{"formula": "AuBi₂Ni₉", "sg": "No. 123", "xc": "r²SCAN", "average volume per atom [A^3/atom]": 13.2}
{"formula": "C5H12N2S", "sg": "P21/c", "case": "at 0.5 GPa", "xc": "LDA", "average electron effective mass [m_0]": 2.97}
{"formula": "Ge₂Ir₃SiV₃", "sg": "No. 189", "xc": "r²SCAN", "theoretical density [g/cm3]": 11.46, "average nearest-neighbor distance ⟨d_NN⟩ [Å]": 2.499, "lattice parameter a [Å]": 6.387, "c-axis lattice parameter [Å]": 3.704, "avg. NN distance at the V site (11 neighbors) [Å]": 2.800}
{"formula": "CdO₆Sn₂Zn₃", "sg": "No. 99", "xc": "r²SCAN+rVV10", "calculated energy band gap [eV]": 0.00}
{"formula": "Co₂Ge₃Hf₃W", "sg": "No. 38", "xc": "TASK", "D(E) averaged from about 0.2 eV below to about 0.2 eV above E_F [states/eV per atom]": 0.467}
{"formula": "chalcopyrite AgGaS₂", "sg": "No. 122", "xc": "HSE", "lattice parameter a [Å]": 5.766, "theoretical density [g/cm3]": 4.619, "average nearest-neighbor distance ⟨d_NN⟩ [Å]": 2.359, "measured": "a = 5.755, c = 10.28 Å (chalcopyrite, 298 K), density = 4.72 g/cm³ (chalcopyrite, X-ray)"}
{"formula": "RbNaAg2Se2", "sg": "C2/m", "xc": "r²SCAN+D3(BJ)-ATM", "direction-averaged hole mass m_h (harmonic mean) [m_0]": 1.090}
{"formula": "ScAgZn6", "sg": "Cmmm", "case": "Cmmm order", "xc": "GGA-PBEsol", "D(E) averaged from about 0.4 eV below to about 0.4 eV above E_F [states/eV per atom]": 0.423, "energy relative to the P4/mmm ordering [meV atom⁻¹]": 46.46}
{"formula": "Co₃FeV₂", "sg": "No. 5", "xc": "PET-OMat-S (machine-learned potential)", "average volume per atom [A^3/atom]": 11.5}
{"formula": "N₂NbV", "sg": "No. 43", "xc": "PET-OMat-S (machine-learned potential)", "incompressibility [GPa]": 322}
{"formula": "VFeCoNi", "sg": "Pmmm", "case": "at 3 GPa", "xc": "GGA-PBEsol", "remark": "doubtful: the cells may be in different spin or electronic states, so their differences needn't come from the stated change", "magnetic moment per atom [Bohr magnetons per atom]": 0.44}
{"formula": "Cu₂GaS₄Sc", "sg": "No. 82", "xc": "MACE-MPA-0 (machine-learned potential)", "VRH shear modulus G [GPa]": 19.47, "Young's modulus E in the Hill approximation [GPa]": 53.33, "second-order elastic constant C11 [GPa]": 80.67, "second-order elastic constant C12 [GPa]": 60.01, "second-order elastic constant C13 [GPa]": 60.11, "second-order elastic constant C33 [GPa]": 92.01}
{"formula": "AgAl₄Co₂Ni", "sg": "No. 25", "xc": "GGA-PBEsol", "lowest zone-centre optic mode frequency (negative when imaginary) [cm⁻¹]": 47.89}
{"formula": "GeSeSnTe", "sg": "No. 47", "case": "at 2 GPa", "xc": "r²SCAN", "lattice parameter a [Å]": 5.949, "b-axis lattice constant [Å]": 5.954, "c-axis lattice parameter [Å]": 5.956, "theoretical density [g/cm3]": 6.264, "average nearest-neighbor distance ⟨d_NN⟩ [Å]": 2.975}
{"formula": "HfNNb₂", "sg": "No. 129", "xc": "GGA-PBEsol", "formation energy from the elements [eV/atom]": -0.89}
{"formula": "S", "sg": "No. 15", "case": "+1.5% (100) biaxial strain", "xc": "r²SCAN+D3(BJ)", "average volume per atom [A^3/atom]": 25.6, "measured": "unstrained S (Fddd): volume = 25.78 Å³/atom (diffraction)"}
{"formula": "Br₅ClHfK₂", "sg": "No. 107", "case": "lattice parameters set to Rb₂HfClBr₅ values", "xc": "GGA-PBEsol", "calculated energy band gap [eV]": 3.05}
{"formula": "Mg3N2", "sg": "P-3m1", "case": "+3% biaxial strain in the (11-20) plane, other dimensions held", "xc": "optB88-vdW", "direction-averaged hole mass m_h (harmonic mean) [m_0]": 0.330}
{"formula": "VMoPd10", "sg": "C2/m", "xc": "GGA-PBEsol", "calculated energy band gap [eV]": 0.00}
{"formula": "C₁₀H₁₄FeN₄O₁₂", "sg": "No. 2", "xc": "B1WC", "max. atomic spin moment m_s [μB]": 3.701}
{"formula": "GaIn₆P₇", "sg": "No. 146", "xc": "HISS", "average volume per atom [A^3/atom]": 24.4}
{"formula": "CFeIrMgRu", "sg": "No. 47", "xc": "r²SCAN", "remark": "not the ground state", "formation energy from the elements [eV/atom]": -0.05}
{"formula": "AlCu₂₁Ir₂", "sg": "No. 10", "xc": "PET-OMat-S (machine-learned potential)", "VRH shear modulus G [GPa]": 49.57, "Young's modulus E in the Hill approximation [GPa]": 134.3, "Poisson's ratio (Hill)": 0.354, "speed of sound (longitudinal, polycrystalline) [km s⁻¹]": 4.707, "polycrystalline shear wave velocity [km s⁻¹]": 2.236, "elastic-constant Debye temperature T_D [K]": 325.5}
{"formula": "Cu₃Mg₂O₆Sb", "sg": "No. 167", "case": "-1.6% (101̄0) biaxial strain", "xc": "GGA-PBEsol", "E(ε) − E(0) [meV atom⁻¹]": 7.185, "average in-plane stress (tensile positive) [GPa]": -5.543}